Computed values

formula; space group; system; theory; result; experiment
SrOs2O6; P-31m, trigonal; -; DFT-PBEsol; "cell length a 5.296 Å; c 5.092 Å; theoretical density 7.572 g/cm3; mean distance to the closest neighbouring atom 2.008 Å"; -
K4ZnSb2; R-3m; -; DFT-r2SCAN; "cell length a 6.002 Å; c 28.82 Å; theoretical density 2.578 g/cm3; mean distance to the closest neighbouring atom 3.108 Å; average Sb nearest-neighbor distance 2.472 Å"; -
Sc3Te2Se; P-3m1, trigonal; uniaxial [0001] strain of -1.5%; DFT-r2SCAN; "cell length a 4.076 Å; c 9.863 Å; theoretical density 5.489 g/cm3; mean distance to the closest neighbouring atom 2.819 Å; smallest first-neighbour distance of selenium 2.713 Å; longest Se–neighbour distance in the first coordination sphere 2.713 Å"; -
Cs2LiBiBr6; Fm-3m, cubic; -; DFT-HSE06; "cell length a 11.25 Å; theoretical density 4.482 g/cm3; mean distance to the closest neighbouring atom 3.023 Å"; -
SrO2; Cmcm, orthorhombic; uniaxial [100] strain of -3%; DFT-r2SCAN; "cell length a 4.995 Å; b 8.446 Å; c 4.896 Å; theoretical density 3.847 g/cm3; mean distance to the closest neighbouring atom 1.833 Å; smallest first-neighbour distance of oxygen 1.498 Å"; unstrained SrO2 (tetragonal, I4/mmm): density 4.71 g/cm³ (X-ray density)
In3Al2P2Sb3; R3m; -3% biaxial strain in the (0001) plane; DFT-r2SCAN; "cell length a 4.214 Å; c 54.05 Å; theoretical density 4.947 g/cm3; mean distance to the closest neighbouring atom 2.563 Å; smallest first-neighbour distance of indium 2.557 Å; longest In–neighbour distance in the first coordination sphere 2.828 Å"; -
AlBNP; Pmm2; -2.4% uniaxial strain along [001]; DFT-r2SCAN; "cell length a 2.768 Å; b 3.404 Å; c 4.682 Å; theoretical density 3.116 g/cm3; mean distance to the closest neighbouring atom 1.790 Å; smallest first-neighbour distance of aluminum 1.905 Å"; -
WPt2Cu; Pmmm, orthorhombic; -; DFT-r2SCAN; "cell length a 2.752 Å; b 3.867 Å; c 5.420 Å; theoretical density 18.35 g/cm3; mean distance to the closest neighbouring atom 2.707 Å"; -
Ca3Mg2Al; P4/mmm, tetragonal; -; DFT-r2SCAN; "cell length a 3.822 Å; c 12.00 Å; theoretical density 1.854 g/cm3; mean distance to the closest neighbouring atom 3.336 Å; mean interatomic distance between magnesium and its 14 nearest neighbouring atoms 3.624 Å"; -
K2MnCl4Br2; I4/mmm, tetragonal; under biaxial strain of -1.2% in the (001) plane; DFT-HSE06; "cell length a 7.017 Å; c 10.23 Å; theoretical density 2.867 g/cm3; mean distance to the closest neighbouring atom 2.588 Å; smallest first-neighbour distance of potassium 3.510 Å; longest K–neighbour distance in the first coordination sphere 3.569 Å"; -
TlAlPAs; P-4m2, tetragonal; -; DFT-r2SCAN; "cell length a 4.125 Å; c 11.74 Å; theoretical density 5.605 g/cm3; mean distance to the closest neighbouring atom 2.480 Å"; -
MgAl2S4; R-3m, rhombohedral; -; rev-vdW-DF2; "cell length a 3.701 Å; c 36.65 Å; theoretical density 2.366 g/cm3; mean distance to the closest neighbouring atom 2.274 Å"; -
Rb2Zn2OSe2; C2/m; +1% uniaxial strain along [100]; DFT-r2SCAN; "cell length a 12.47 Å; b 4.075 Å; c 7.823 Å; theoretical density 4.668 g/cm3; mean distance to the closest neighbouring atom 2.371 Å; smallest first-neighbour distance of oxygen 1.895 Å"; -
CeFeGe3; I4mm, tetragonal; uniaxial [001] strain of -1%; DFT-r2SCAN; "cell length a 4.273 Å; c 9.790 Å; theoretical density 7.690 g/cm3; mean distance to the closest neighbouring atom 2.432 Å; smallest first-neighbour distance of germanium 2.233 Å; longest Ge–neighbour distance in the first coordination sphere 2.312 Å"; unstrained CeFeGe3 (I4mm): a = 4.337 Å (single crystal, 300 K, single-crystal X-ray diffraction)
In2Ga2AlSb5; I-4m2, tetragonal; -; DFT-r2SCAN; "cell length a 4.460 Å; c 31.58 Å; theoretical density 5.313 g/cm3; mean distance to the closest neighbouring atom 2.707 Å"; -
LaPd4Zn; Cmmm, orthorhombic; -; DFT-r2SCAN; "cell length a 5.552 Å; b 8.746 Å; c 4.466 Å; theoretical density 9.646 g/cm3; mean distance to the closest neighbouring atom 2.669 Å; smallest first-neighbour distance of zinc 2.590 Å"; -
Mg3CdO4; Pmmm, orthorhombic; -; DFT-r2SCAN; "cell length a 3.057 Å; b 4.385 Å; c 6.207 Å; theoretical density 4.976 g/cm3; mean distance to the closest neighbouring atom 2.119 Å"; -
tetragonal zircon BiVO4; -; -; DFT-r2SCAN; "cell length a 7.304 Å; c 6.441 Å; theoretical density 6.262 g/cm3; mean distance to the closest neighbouring atom 1.825 Å"; a = 7.305, c = 6.463 Å (300 K, synchrotron powder XRD), density 6.25 g/cm³ (dreyerite, X-ray)
rutile HfO2; -; under biaxial strain of -1% in the (001) plane; DFT-r2SCAN; "cell length a 4.768 Å; c 3.227 Å; theoretical density 9.526 g/cm3; mean distance to the closest neighbouring atom 2.060 Å; smallest first-neighbour distance of oxygen 2.060 Å; longest O–neighbour distance in the first coordination sphere 2.079 Å"; unstrained HfO2 (phase not stated): density 10.2 g/cm³
D022 VNi3; -; uniaxial [001] strain of +1.6%; DFT-r2SCAN; "cell length a 3.471 Å; c 7.244 Å; theoretical density 8.639 g/cm3; mean distance to the closest neighbouring atom 2.454 Å; smallest first-neighbour distance of nickel 2.454 Å; longest Ni–neighbour distance in the first coordination sphere 2.508 Å"; unstrained VNi3 (D022, I4/mmm): a = 3.542, c = 7.173 Å
SrCu2Si2; I4/mmm, tetragonal; -; DFT-r2SCAN; "cell length a 4.177 Å; c 9.885 Å; theoretical density 5.216 g/cm3; mean distance to the closest neighbouring atom 2.583 Å"; a = 4.2 Å
Sn7Ge9; P3m1; -; DFT-r2SCAN; "cell length a 4.279 Å; c 28.35 Å; theoretical density 5.485 g/cm3; mean distance to the closest neighbouring atom 2.588 Å"; -
NSe2O; P-1; -; r2SCAN+D3(BJ); "cell length a 4.161 Å; b 7.874 Å; c 10.39 Å; theoretical density 4.016 g/cm3; mean distance to the closest neighbouring atom 1.711 Å; smallest first-neighbour distance of nitrogen 1.714 Å"; -
NaLiCuPS4; I-4, tetragonal; under biaxial strain of -0.8% in the (001) plane; DFT-r2SCAN; "cell length a 5.953 Å; c 8.830 Å; theoretical density 2.682 g/cm3; mean distance to the closest neighbouring atom 2.230 Å; smallest first-neighbour distance of lithium 2.460 Å; longest Li–neighbour distance in the first coordination sphere 2.460 Å"; -
Ga4NP2As; Cm; +2.4% biaxial strain in the (001) plane; DFT-r2SCAN; "cell length a 12.60 Å; b 3.824 Å; c 6.375 Å; theoretical density 4.745 g/cm3; mean distance to the closest neighbouring atom 2.193 Å; smallest first-neighbour distance of phosphorus 2.308 Å"; -
Fe3IrN; Pm-3m, cubic; -; DFT-r2SCAN; "cell length a 3.836 Å; mean distance to the closest neighbouring atom 2.077 Å; mean interatomic distance between iron and its 2 nearest neighbouring atoms 1.918 Å"; -
LiAgPb2Cl6; R3, rhombohedral; -; DFT-r2SCAN; "cell length a 7.089 Å; c 18.27 Å; theoretical density 4.649 g/cm3; mean distance to the closest neighbouring atom 2.650 Å"; -
Sr2MnO2Cl2; I4/mmm, tetragonal; uniaxial [001] strain of -1.6%; DFT-r2SCAN; "cell length a 4.163 Å; c 14.89 Å; theoretical density 4.287 g/cm3; mean distance to the closest neighbouring atom 2.425 Å; smallest first-neighbour distance of manganese 2.081 Å; longest Mn–neighbour distance in the first coordination sphere 2.081 Å"; unstrained Sr2MnO2Cl2 (I4/mmm): a = 4.097, c = 14.994 Å (295 K, synchrotron powder XRD)
TiClI3; P63mc, hexagonal; at a pressure of 6 GPa; HSE06+D3; "cell length a 7.628 Å; c 6.086 Å; theoretical density 5.026 g/cm3; mean distance to the closest neighbouring atom 2.352 Å; smallest first-neighbour distance of chlorine 2.159 Å; longest Cl–neighbour distance in the first coordination sphere 2.159 Å"; -
Sr2AsCl; R-3m, rhombohedral; under biaxial strain of +1% in the (0001) plane; DFT-r2SCAN; "cell length a 4.558 Å; c 21.09 Å; theoretical density 3.749 g/cm3; mean distance to the closest neighbouring atom 3.117 Å; smallest first-neighbour distance of strontium 3.066 Å; longest Sr–neighbour distance in the first coordination sphere 3.271 Å"; -
RbAuSe; Cmcm, orthorhombic; -; DFT-r2SCAN; "cell length a 6.837 Å; b 8.391 Å; c 6.890 Å; theoretical density 6.072 g/cm3; mean distance to the closest neighbouring atom 2.781 Å; mean interatomic distance between selenium and its 2 nearest neighbouring atoms 2.436 Å"; a = 6.782, b = 8.332, c = 6.744 Å (diffraction, on the paper's own axes)
In5P2As2Sb; Cm, monoclinic; -; DFT-r2SCAN; "cell length a 14.35 Å; b 4.326 Å; c 10.58 Å; theoretical density 5.279 g/cm3; mean distance to the closest neighbouring atom 2.604 Å; angle β between the conventional lattice vectors a and c 119.6 °"; -